6H-SiC (P63mc) (+4.5% biaxial strain in the (0001) plane, other dimensions held) was studied in HSE06@PBE, where its computed bandgap energy equals 2.71 eV. Experimentally, unstrained SiC (6H, P63mc) has a band gap of 3.0 eV (UV-Vis-NIR transmission).
KLaHf2O6 (P4/mmm) was studied in GGA-PBEsol, where its computed bandgap energy equals 3.35 eV.
Within PBE+D3(BJ), WSeTe (R3m) is found to have a computed bandgap energy of 0.72 eV.
Ru3IrO8 (C2/m) (+1.5% (001) biaxial strain, out-of-plane dimension fixed) was studied in revTPSS, where its computed bandgap energy equals 0.00 eV.
Within rVV10, MoAsF (R3m) (+2.25% [1-100] uniaxial strain) is found to have a computed bandgap energy of 1.05 eV.
PtPdTe4 (C2/m) (+1.6% equibiaxial strain in (001)) was studied in GGA-PBE, where its computed bandgap energy equals 0.00 eV.
fluorite-type silicon(IV) oxide (Fm-3m) was studied in HSE06@PBE, where its computed bandgap energy equals 3.28 eV. Experimentally, SiO2 (amorphous) has a band gap of 8.9 eV (approximate).
Sr2HfPbO6 (P4/mmm) was studied in HSE06@PBE, where its computed bandgap energy equals 2.08 eV.
PbSc2HfO6 (P4/mmm) was studied in GGA-PBEsol, where its computed bandgap energy equals 0.80 eV.
Within HSE03, antiperovskite Ti3InN is found to have a computed bandgap energy of 0.00 eV.
Within SCAN, Sc4Mn7Al (P-3m1) (-2% [11-20] uniaxial strain) is found to have a computed bandgap energy of 0.00 eV.
Within r²SCAN, Ti2TaCo3 (Cm) (-0.8% [001] uniaxial strain) is found to have a computed bandgap energy of 0.00 eV.
Within GGA-PBEsol, MgCdZn2O4 (P3m1) (at 4 GPa) is found to have a computed bandgap energy of 0.56 eV.
Rb2CaHfSe4 (C2/m) (+3.6% strain along the [100] axis, no transverse cell relaxation) was studied in GGA-PBE, where its computed bandgap energy equals 1.00 eV.
Within PBE0@PBE, zircon-type lutetium(III) phosphate (I4_1/amd) (5 GPa) is found to have a computed bandgap energy of 9.04 eV. Experimentally, LuPO4 (I41/amd) at ambient pressure has a band gap of 8.27 eV (approximate).
Within GFN1-xTB (tight binding), Ge7Si (P3m1) (+2% biaxial strain in the (0001) plane) (remark: doubtful: so small a gap may close between the k-points) is found to have a computed bandgap energy of 0.09 eV.